triclinic CaV2O4 (P-1, No. 2) / r2SCAN+U / density 4.04 g/cm³ / energy above competing phases 48 meV/atom
orthorhombic Ba2CeThAs4 (Imma, No. 74) / HSE / calculated band gap 0.73 eV
cubic VIrGe (F-43m, No. 216) / r²SCAN / density 10.76 g/cm³ / energy above competing phases -114 meV/atom / cohesive energy 5.77 eV/atom
(11-20)-oriented rhombohedral MgBe5N4 surface (R3m, No. 160) / r²SCAN / surface energy 1.75 J/m²
hexagonal KV3Si2O9 (P63/mmc, No. 194), temperature: 300 / Boltzmann equation in r2SCAN+U / mean width of the phonons, as a share of their frequency, in r2SCAN+U at 300 K 1.1 % / share of the lattice thermal conductivity that is tunnelling between modes at 300 K by the Boltzmann equation in r2SCAN+U 4.59 %
rhombohedral Cs4Zn7Ga3Sb13 (R3c, No. 161) / r²SCAN / shear modulus 27 GPa / Young's modulus 66 GPa
rock-salt lead monotelluride (Fm-3m, No. 225) / AMSET without the carriers' screening of phonons (r2SCAN's bands fitted to HSE06's, with spin-orbit coupling) / mobility of electrons at 300 K by AMSET 1456 cm²/(V s) / peak power factor with electrons at 300 K by AMSET 13.0 μW/(cm K²) / Seebeck coefficient with 10¹⁹ electrons per cm³ at 300 K by AMSET -91 μV/K / peak figure of merit with electrons at 300 K for an assumed lattice 0.31 / mobility of electrons at 300 K by AMSET along the second-best axis 1456 cm²/(V s) / rate at which polar phonons scatter electrons in the pure crystal at 300 K 24.8 per ps [expt.: electron mobility 1600 cm²/(V s) (halite, 298 K)]
trigonal Pt5Te6 (P-31c, No. 163) / r2SCAN+D4 / volume 23.1 Å³ per atom
monoclinic Cs2HgSnSe2S2 (C2/c, No. 15) / r²SCAN / bulk modulus 21 GPa
orthorhombic LaPb3O (Cmcm, No. 63) / r²SCAN / net moment 0.00 μB per atom
Zn2Ga4O7F (R3m) / r²SCAN / volume 10.9 Å³ per atom
tetragonal Sc2Hf5N8 (I4/mmm, No. 139) / GGA-PBEsol / energy of formation -1.87 eV per atom
Sr3NdO4 (Pm-3m) / r²SCAN / bulk modulus 108 GPa
trigonal Mg8Cd2SeS9 (P3m1, No. 156), temperature: 300 / Boltzmann equation in r2SCAN / mean lattice thermal conductivity at 300 K by the Boltzmann equation in r2SCAN 11.04 W/(m K) / lattice thermal conductivity in r2SCAN at 300 K in the worst direction 2.89 W/(m K) / ratio of the lattice thermal conductivity in r2SCAN at 300 K in the best direction to that in the worst 5.2 / mean width of the phonons, as a share of their frequency, in r2SCAN at 300 K 1.0 % / share of the lattice thermal conductivity that is tunnelling between modes at 300 K by the Boltzmann equation in r2SCAN 2.00 %
tetragonal TaZn2Al (P4/mmm, No. 123) / r²SCAN / energy of formation -0.21 eV per atom
rhombohedral diantimony tritelluride / r2SCAN+D4 / volume 33.1 Å³ per atom [expt.: volume 31.24 Å³/atom (diffraction)]
tetragonal Cd2PI (I-42d, No. 122) / r²SCAN / volume 32.2 Å³ per atom
monoclinic NiMnO2F2 (P2/c, No. 13) / r2SCAN+U / net moment 0.00 μB per atom
orthorhombic Dy9S8F11 (Imm2, No. 44) / r2SCAN+rVV10 (remark: 4f levels left out) / calculated Kane energy of the transition across the least direct gap 0.04 eV
TeO2 (I41/amd) / HSE / calculated band gap 1.21 eV [expt.: TeO2 (α, P41212): optical gap 3.75 eV]
BeSiSe3 (Cc), pair: Be Si / a learned potential, in random cells that it relaxed and DFT didn't / ordering energy by a learned potential, in cells that it relaxed and DFT didn't 90 meV per atom
tetragonal Fe3Co2NiSi2 (P42/mcm, No. 132) / r²SCAN / largest atomic moment 2.98 μB / magnetisation 1.49 T / size of the spin polarisation at Fermi level 14 % / lead of parallel spins over the best other order 107 meV per magnetic atom
NaInGeSiAs4 (I-4) / HSE / calculated band gap 0.84 eV
tetragonal titanium trialuminide (TiAl3) (I4/mmm, No. 139) / r²SCAN / spin polarisation of the current, negative for the minority spin 0.00 % / lowest plasma frequency of any direction 2.26 eV / highest plasma frequency of any direction 3.77 eV / resistivity times mean free path 21.4 10⁻¹⁶ Ω m² / resistivity times mean free path, along the best axis 17.0 10⁻¹⁶ Ω m² / resistivity times mean free path, along the worst axis 44.2 10⁻¹⁶ Ω m²
hexagonal TiBeSi (P63/mmc, No. 194) / r²SCAN / phonon-limited resistivity at 300 K along the best direction in r2SCAN 10.64 μΩ cm / ratio of the highest to the lowest resistivity by direction in r2SCAN 1.42 / phonon-limited resistivity at 77 K by Ziman's formula 0.98 μΩ cm / rise of the phonon-limited resistivity with temperature at 300 K in r2SCAN 0.436 % per K / Drude lifetime of the electrons at 300 K in r2SCAN 32.5 fs / plasma energy in r2SCAN 3.37 eV
tetragonal ScNbSn (I4/mmm, No. 139) / r²SCAN (remark: the magnetic order is undecided) / net moment 0.08 μB per atom
rhombohedral Ba2MgB6O12 (R-3, No. 148) / HSE / electronic permittivity 2.72 / lowest optical vibration at Γ 93 cm⁻¹ / highest vibration at Γ, with the longitudinal shift 1565 cm⁻¹
monoclinic KCaVO4 (P21/c, No. 14), temperature: 300 / HSE / lattice thermal conductivity in its best direction at 300 K by the Boltzmann equation in HSE06 0.93 W/(m K) / mean lattice thermal conductivity with one isotope of each element at 300 K by the Boltzmann equation in HSE06 0.82 W/(m K) / share of the heat-carrying phonons' scattering that is by four-phonon collisions at 300 K by the Boltzmann equation in HSE06 42.2 % / free path beyond which half of the heat is carried at 300 K by the Boltzmann equation in HSE06 5.5 nm / lattice thermal conductivity along a at 300 K by the Boltzmann equation in HSE06 0.89 W/(m K) / lattice thermal conductivity along b at 300 K by the Boltzmann equation in HSE06 0.76 W/(m K)
Ac2MgO4 (I4/mmm), (100) surface / r²SCAN / surface energy 1.13 J/m²
rhombohedral Ba3Sr2In2Se6 (R-3m, No. 166) / r²SCAN / energy of formation -1.90 eV per atom
HoBO3 (R-3c) / r²SCAN / energy of formation -3.38 eV per atom
trigonal CdGeTeSe (P3m1, No. 156) / r2SCAN+rVV10 with the gap of HSE06, with independent particles / highest principal refractive index at 1550 nm 3.62